Calculated properties

When CrCl2 in Pnnm is calculated with BEEF-vdW, the calculated band gap is 1.33 eV.

When monoclinic K2EuGeSe5 in P2_1/c is calculated with r²SCAN+rVV10, the calculated band gap is 0.28 eV. As measured, K2EuGeSe5 (P21/c) has a band gap of 1.84 eV (monoclinic).

When 2H-tin(IV) sulfide is calculated with rev-vdW-DF2, the calculated band gap is 1.17 eV. Experiment gives it a band gap of 2.31 eV.

When trigonal palladium thiophosphate in P-3m1 (on the r2SCAN+rVV10 structure) is calculated with QSGW with the vertex, the calculated band gap is 2.95 eV. As measured, it has a band gap of 2.0 eV (trigonal layered kagome, single crystal, optical transmittance).

When rock salt lead(II) telluride in Fm-3m is calculated with MS2, the calculated band gap is 0.72 eV. Measurements on it find a band gap of 0.31 eV (direct).

We ran r²SCAN0 on Cs3Sb2Br9 in P-3m1 and found that its calculated band gap is 3.26 eV. As measured, it has an optical gap of 2.3 eV (powder).

When hexagonal Bi3(TeO6)(BO3) in P6_3 is calculated with HSE06+D3, the calculated band gap is 4.06 eV.

We ran DFT-HSE06 on tetragonal Tl2TeBr6 in P4/mnc (on the r2SCAN+rVV10 structure) and found that its calculated band gap is 2.62 eV. When it is measured, the optical gap is 2.06 eV (optical).

We ran SCAN on bromellite (beryllia) and found that its calculated band gap is 8.59 eV. Measurements on it find a band gap of 10.6 eV.

We ran HISS on tetragonal lanthanum oxybromide in P4/nmm (on the r2SCAN structure) and found that its calculated band gap is 5.91 eV. In the lab, it shows an optical gap of 5.35 eV (powder, diffuse reflectance edge).

We ran revPBE on barite-type potassium chlorate(VII) and found that its calculated band gap is 5.45 eV. Experimentally, it has a band gap of 6.0 eV (approximate value).

When marcasite-type ruthenium diphosphide in Pnnm is calculated with r²SCANh, the calculated band gap is 1.08 eV. In the lab, it shows an optical gap of 0.8 eV (300 K, direct).

We ran revTPSS on ferruccite (sodium fluoborate) in Cmcm and found that its calculated band gap is 8.24 eV.

We ran an optimally tuned hybrid with spin-orbit coupling on orthorhombic BaAg2SnS4 in I222 (on the r2SCAN structure) and found that its calculated band gap is 1.80 eV. In experiments on it, the band gap is 1.88 eV (orthorhombic, single crystal).

We ran HSEsol on rhombohedral zinc germanate in R-3 and found that its calculated band gap is 4.07 eV. In experiments on it, the band gap is 4.6 eV (willemite).

We ran r²SCAN+D4 on orthorhombic ferric oxychloride in Pmmn and found that its calculated band gap is 1.28 eV. When it is measured, the band gap is 1.9 eV.

When orthorhombic osmium diantimonide in Pnnm (on the r2SCAN structure) is calculated with G₀W₀@r²SCAN, the calculated band gap is 0.86 eV. As measured, it has a band gap of 0.2 eV.

We ran r²SCANh on mullite-type BiMn2O5 and found that its calculated band gap is 2.62 eV. Measurements on it find a band gap of 1.2 eV (approximate value).

We ran r²SCANh on delafossite copper gallium oxide in R-3m and found that its calculated band gap is 2.19 eV. Measurements on it find a band gap of 2.55 eV (powder, optical absorption).

We ran r²SCAN0 on pyrite-type PtSb2 in Pa-3 and found that its calculated band gap is 0.74 eV. Experimentally, it has a band gap of 0.1 eV (pyrite, indirect, optical absorption).

We ran an optimally tuned hybrid on cubic HoNiSb in F-43m (on the r2SCAN structure) (remark: 4f levels left out) and found that its calculated band gap is 0.46 eV. Experimentally, it has a band gap of 0.15 eV (thermal activation gap).

We ran revPBE+D3 on n = 2 Ruddlesden–Popper Sr3Ti2O7 and found that its calculated band gap is 1.98 eV. Experimentally, it has a band gap of 3.14 eV (powder, UV-visible diffuse reflectance).

When Tl2O in R-3m is calculated with HSE06+D3, the calculated band gap is 0.91 eV.

When M'-yttrium tantalate in P2/c is calculated with r²SCANh, the calculated band gap is 5.50 eV. In experiments on it, the optical gap is 5.1 eV (at an unstated temperature, from absorption and luminescence, on a powder).

When cubic cuprous fluoride in F-43m is calculated with PBE+D3, the calculated band gap is 0.00 eV.

We ran r²SCANh on cubic Bi12TiO20 in I23 (on the r2SCAN structure) and found that its calculated band gap is 3.52 eV. Experimentally, Bi12TiO20 (I23) has a band gap of 3.1 eV (sillenite, single crystal).

We ran HSEsol on calcite-type gallium borate in R-3c and found that its calculated band gap is 6.48 eV.

We ran DFT-HSE06 on orthorhombic KIn(TeO3)2 in Pnma (on the r2SCAN structure) and found that its calculated band gap is 4.11 eV.

When tetragonal dimercury dichloride in I4/mmm is calculated with HSE06+D3, the calculated band gap is 3.48 eV. When it is measured, the band gap is 3.5 eV.

When orthorhombic silicon phosphide is calculated with DFT-HSE06, the calculated band gap is 2.38 eV. When it is measured, the band gap is 1.71 eV.

We ran r²SCAN0 on P-phase sodium niobium oxide (on the r2SCAN structure) and found that its calculated band gap is 4.94 eV. Experiment gives it a band gap of 3.4 eV (approximate typical value).

When monoclinic strontium chromate in P2_1/c is calculated with PBE0, the calculated band gap is 5.21 eV. In the lab, SrCrO4 (P21/c) shows a band gap of 2.45 eV (monazite-type, optical absorption).